DFT results

Calculations on the tetragonal PdBeSe2(100) surface (space group No. 115) with r2SCAN (remark: may be polar) yield a γ_surf of 0.73 J/m^2.

With r2SCAN with the gap of HSE06, with independent particles, we obtain for monoclinic AlY2TeSeBr5 (space group No. 5) a thin-film extinction coefficient (k) at λ = 193 nm of 1.14 and a n (film, λ = 193 nm) of 2.13.

With r2SCAN, we obtain for orthorhombic W5Ta (space group No. 65) a K0 of 300 GPa.

Calculations on rhombohedral CoFe3Y2 (space group No. 166) with r2SCAN yield a calculated energy band gap of 0.00 eV.

Calculations on tetragonal Cu4Si5S8 (space group No. 119) with an NMR calculation (GIPAW in r2SCAN-L, calibrated on measured shifts) yield an average δ(²⁹Si) of 0 ppm.

With HSEsol, we obtain for monoclinic TaLaO4 (space group No. 15) an optical permittivity ε_opt of 4.15, a min. optical phonon freq. (Γ point) of 106 cm^-1, a highest zone-centre vibrational frequency including the LO shift of 842 cm^-1, a birefringence in the static limit of 1.79 and a frequency of the softest polar mode of 142 cm^-1. Measurements on TaLaO4 (monoclinic P21/c) find an electronic permittivity of 4.63 (ceramic, 300 K, infrared reflectivity fit).

Calculations on rhombohedral Ir4Ti3HfGeSb3 (space group No. 160) (spin-orbit: if heavy) with the bands' velocities (r2SCAN, with PBEsol's spin-orbit correction) yield an unscreened free-carrier plasma energy (r2SCAN meta-GGA, any SOC correction included) of 1.56 eV.

Calculations on orthorhombic Cu2SiO3 (space group No. 63) with HSE06 yield a magnetic moment per atom of 0.00 μ_B/atom.

Calculations on cubic AlPtGe (space group No. 216) with PBEsol yield a density of 9.44 g/cm³, an E_compound − E_competing phases of 35 meV atom⁻¹ and a N(EF) of 0.34 per eV per atom.

With r2SCAN+U, we obtain for the orthorhombic Cs7Cu7O16(001) surface (space group No. 63) an ionization potential of 4.02 eV.

With r2SCAN+U, we obtain for tetragonal CuCsO (space group No. 142) a shear modulus of 8 GPa and an elastic modulus (E) of 21 GPa.

Calculations on the orthorhombic W2TaB(010) surface (space group No. 63) with r2SCAN yield a vacuum work function of 5.08 eV.

With r2SCAN, we obtain for the tetragonal V2TiO6(210) surface (space group No. 136) a γ_surf of 0.73 J/m^2.

Calculations on the tetragonal Al5ZnNb2(100) surface (space group No. 123) with r2SCAN yield a γ_surf of 2.12 J/m^2.

Calculations on orthorhombic InCa2 (space group No. 62) with r2SCAN yield a magnetic moment per atom of 0.00 μ_B/atom.

Calculations on monoclinic TiSe2O6 (space group No. 14) with HSE06, on the structure from r2SCAN+rVV10, of the electrons alone, at long wavelengths yield a HSE06 birefringence of 0.218 and a HSE06 refractive index of 1.999.